First-principles data

BiIr2NbS8 (space group Pmn21), -2% biaxial strain in the (001) plane by PBE+D3(BJ) → E(ε) − E(0) 10.04 meV per atom, ⟨σ∥⟩ (tension positive) -4.105 GPa
rhombohedral Sb2Se3 (space group R-3m) by PET-OMat-S+D3(BJ) (machine-learned potential) → average volume per atom 26 Å3/atom; vs experiment: Sb2Se3 (Pnma): volume = 26.92 Å³/atom (diffraction)